{"formula": "CoSe", "sg": "P6_3/mmc", "xc": "GGA-PBEsol", "lattice constant a [Å]": 3.551, "lattice constant c [Å]": 5.103, "density [g/cm³]": 8.218, "mean distance to the nearest neighbour [Å]": 2.415, "shortest distance from Se to its first shell of neighbours [Å]": 2.415, "longest distance from Se to its first shell of neighbours [Å]": 2.415, "experiment": "a = 3.61, c = 5.28 Å (freboldite), density 7.65 g/cm³ (NiAs type)"}
{"formula": "CoCr2Pb", "sg": "Fm-3m", "xc": "optB86b-vdW", "volume [Å³/atom]": 15.2}
{"formula": "MgCdZn2O4", "sg": "Pmm2", "case": "-3% biaxial strain in the (100) plane, other dimensions held", "xc": "DFT-LDA", "lowest optical phonon at the zone centre (negative if imaginary) [cm⁻¹]": 58.16}
{"formula": "AsMnY", "sg": "Cmcm", "xc": "GGA-PBE", "formation energy [eV/atom]": -0.63}
{"formula": "MgPbSSe", "sg": "R3m", "xc": "r²SCAN+rVV10", "volume [Å³/atom]": 27.1}
{"formula": "B1 SeY", "case": "+2.4% biaxial strain parallel to (001)", "xc": "r²SCAN", "volume [Å³/atom]": 24.9, "experiment": "unstrained SeY (Fm-3m): volume 23.19 Å³/atom (diffraction)"}
{"formula": "MoO6W", "sg": "P2_1/m", "case": "(001)-plane biaxial strain: +3%, cell clamped out of plane", "xc": "DFT-LDA", "energy relative to the unstrained cell [meV/atom]": 34.59, "mean in-plane stress, positive in tension [GPa]": 12.88}
{"formula": "CoMnO6Sn2", "sg": "R3", "case": "(0001)-plane biaxial strain: +3%, cell clamped out of plane", "xc": "GGA-PBE", "remark": "not the ground state", "magnetic moment [μB/atom]": 0.79}
{"formula": "CRuV", "sg": "Pmma", "xc": "GGA-PBE", "lattice constant a [Å]": 10.78, "lattice constant b [Å]": 2.827, "lattice constant c [Å]": 6.225}
{"formula": "Cl6CrRu", "case": "freestanding sheet", "xc": "GGA-PBEsol", "largest spin moment on one atom [μB]": 2.808}
{"formula": "MoN2V", "sg": "P4/mmm", "case": "external pressure of 9 GPa", "xc": "revTPSS", "remark": "doubtful", "magnetic moment [μB/atom]": 0.12}
{"formula": "Ni3PdSi4", "sg": "Pm", "xc": "MACE-MPA-0 (machine-learned potential)", "shear modulus (Hill average) [GPa]": 69.69, "Young's modulus (Hill average) [GPa]": 182.4, "Poisson's ratio (Hill average)": 0.308, "longitudinal speed of sound in a polycrystal [km/s]": 6.259, "transverse speed of sound in a polycrystal [km/s]": 3.294, "elastic Debye temperature [K]": 469.3}
{"formula": "P2Y", "sg": "P6/mmm", "xc": "GGA-PBE", "volume [Å³/atom]": 18.7}
{"formula": "B2 NiTi", "xc": "GGA-PBE", "remark": "without LO-TO splitting", "highest zone-center phonon [cm-1]": 203}
{"formula": "sulvanite Cu3NbS4", "sg": "P-43m", "case": "uniaxial [001] strain of +1%", "xc": "r²SCAN", "volume [Å³/atom]": 20.8, "experiment": "unstrained Cu3NbS4 (P-43m): volume 20.80 Å³/atom (294 K, diffraction)"}
{"formula": "cubic CsPbBr3", "sg": "Pm-3m", "case": "at 4.5 GPa", "xc": "revPBE+SOC", "volume [Å³/atom]": 37.6, "experiment": "CsPbBr3 (Pm-3m) at ambient pressure: volume 40.45 Å³/atom (diffraction)"}
{"formula": "GaInSb2", "sg": "P3m1", "case": "uniaxial [0001] strain of -1.5%", "xc": "GGA-PBEsol", "lattice constant a [Å]": 4.467, "lattice constant c [Å]": 7.244, "density [g/cm³]": 5.678, "mean distance to the nearest neighbour [Å]": 2.687, "shortest distance from Sb to its first shell of neighbours [Å]": 2.639, "longest distance from Sb to its first shell of neighbours [Å]": 2.801}
{"formula": "AgGeNi2", "sg": "Fm-3m", "case": "cell parameters taken from Ni2ZnGe", "xc": "RPBE", "magnetic moment [μB/atom]": 0.00}
{"formula": "ReSSe", "sg": "P63mc", "case": "at 2 GPa", "xc": "r²SCAN", "remark": "doubtful: the k-mesh, or the interpolation on it, may be too coarse", "density of states within about 0.2 eV of the Fermi level [states/eV per atom]": 0.680}
{"formula": "LaYTa2O8", "sg": "C2", "xc": "r²SCAN", "transverse speed of sound in a polycrystal [km/s]": 2.979, "elastic Debye temperature [K]": 421.1}
{"formula": "Cl4CsLa", "sg": "R-3m", "case": "external pressure of 6 GPa", "xc": "WC", "volume [Å³/atom]": 27.8}
{"formula": "InN4ScY2", "sg": "C2/m", "case": "uniaxial [001] strain of +1.2%", "xc": "DFT-LDA", "energy relative to the unstrained cell [meV/atom]": 1.586, "uniaxial stress, positive in tension [GPa]": 3.292}
{"formula": "N3Sc2Y", "sg": "Immm", "xc": "SevenNet-l3i5 (machine-learned potential)", "formation energy [eV/atom]": -1.83}
{"formula": "GeO6Si2", "sg": "C222", "case": "uniaxial [100] strain of +0.8%", "xc": "PET-OMat-S+D3(BJ) (machine-learned potential)", "volume [Å³/atom]": 14.7}